DFT-PBE gives hexagonal CuInS2 (P63/mmc) a V/N of 24 Å3/atom. In experiments on CuInS2 (I-42d), the volume is 21.22 Å³/atom (diffraction).
DFT (r2SCAN) gives hexagonal PTi (P-6m2) a net spin moment of 0.4 μB/atom.
PET-OMat-S (machine-learned potential) gives HgZn5Se2Te4 (P3m1) a V/N of 29 Å3/atom.
PET-OMAD-S (machine-learned potential) gives hexagonal BrCu (P63mc) (lattice parameters set to CuCl values) a lowest optical-branch frequency at the BZ center (negative for an imaginary mode) of -33.82 cm⁻¹.
DFT-PBEsol gives tetragonal Ba2O6TiZr (P4/mmm) (+3% strain along [110], no Poisson relaxation) an average nearest-neighbor distance of 2.193 Å, a minimum first-shell distance around Ti of 1.970 Å and a distance from titanium to the furthest atom in its first coordination sphere of 2.051 Å.
DFT-PBEsol predicts that InGaPSb (P3m1) (at 1.5 GPa) has a V/N of 26 Å3/atom.
r²SCAN+SOC predicts that Ba2HfPbO6 (P4/mmm) (+1.2% uniaxial strain along [001]) has a CBM effective mass of 0.21 m₀.
DFT-PBEsol gives W3Mo3PtAg (Pmmm) a calculated E_gap of 0.0 eV.
SCAN gives CsCl-type CsI (at 8 gigapascals) a calculated min. direct gap of 3.999 eV. Experiment gives CsI (Pm-3m) at ambient pressure a band gap of 6.2 eV.
DFT-PBE predicts that monoclinic ordered Sn0.25Ge0.75O2 (C2/m) (ε_biax = +1% in the (001) plane) has a unit-cell parameter a of 9.192 Å, a cell length b of 6.063 Å, a unit cell dimension c of 4.533 Å, a calculated density of 6.108 g/cm³, an average nearest-neighbor distance of 1.934 Å and a minimum first-shell distance around O of 1.907 Å.
DFT (LDA) gives orthorhombic N2OSi2 (Cmc21) a harmonic mean of the directional hole effective masses of 2.174 m₀.
DFT (r2SCAN) predicts that orthorhombic CdHg2S5Zn2 (Imm2) (ε_biax = -0.75% in the (010) plane) has a distance from mercury to the furthest atom in its first coordination sphere of 2.561 Å and an out-of-plane strain normal to (010) of 0.660 %.
DFT-PBEsol predicts that cubic Hf3N4 (I-43d) (ε_biax = +1.6% in the (001) plane) has a strain energy E_s of 1.558 meV/atom and a ⟨σ_∥⟩ (tension positive) of 1.296 GPa.
LDA+U predicts that BiMn2ScO6 (R3) (-1.6% biaxial strain in the (0001) plane) has a highest spin magnetic moment among all atomic sites of 4.350 Bohr magnetons, a strain energy E_s of 5.992 meV/atom and a ⟨σ_∥⟩ (tension positive) of -5.209 GPa.
MACE-MPA-0 (machine-learned potential) predicts that orthorhombic ordered Ta1.5Nb0.5S5 (Pmm2) has a formation energy per atom of -0.6 eV per atom.
DFT (r2SCAN) predicts that orthorhombic Ag2O2Pd (Immm) has a V/N of 14 Å3/atom. In the lab, Ag2O2Pd (Immm) shows a volume of 13.56 Å³/atom (diffraction).